1. Hg2GeSiAs4 [I-4], -2% uniaxial strain along [001]: PBEsol V/N 24.3 Å³/atom
2. InGaAl2N4 [I-4]: MS0 V/N 11.8 Å³/atom
3. CdZn2STe2 [C222]: HSE06 calculated direct band gap 0.818 eV
4. InIrTaLi [F-43m]: LMBJ CBM effective mass 0.40 m0
5. NbAu3Te4 [P-43m], -2% biaxial strain in the (110) plane: r2SCAN density 8.218 g/cm3, average nearest-neighbour interatomic distance 2.705 Å, minimum first-shell coordination distance d_min of Nb 2.725 Å, first-shell Nb bond distance (max.) 2.725 Å, lattice strain Δd/d_0 of the (110) planes 1.506 %
6. AlCdIr2 [P4/mmm]: vdW-DF3-opt2 V/N 15.1 Å³/atom
7. AuPtPdTi [I-4m2]: SevenNet-0 (machine-learned potential) V/N 15.9 Å³/atom
8. CuCsC2 [P42/mmc], +1.5% uniaxial strain along [110]: r²SCAN+D3(BJ) minimum optical phonon frequency ω_min at the Γ point (imaginary modes negative) 28.36 cm⁻¹, ⟨ε_∞⟩ 3.580, long-wavelength index of refraction (isotropic average) 1.892
9. GaSiIO6 [P312]: SevenNet-l3i5 (machine-learned potential) elastic tensor component C11 10.08 GPa, elastic tensor component C12 442.0 GPa, elastic tensor component C13 120.4 GPa, elastic tensor component C33 285.0 GPa, elastic tensor component C44 63.69 GPa
10. Fe2Al3 [P-3m1], on the lattice of Fe2Ga3: HSE06 magnetic moment per atom 0.96 μB per atom
11. NbC [P-62m]: HSE12 calculated energy gap 0.00 eV; vs measured: NbC (NaCl type, Fm-3m): band gap 0 eV (a metal, no gap)
12. PuCl3 [P63/m]: PET-OMat-S (machine-learned potential) V/N 25.7 Å³/atom; vs measured: volume 24.99 Å³/atom (diffraction)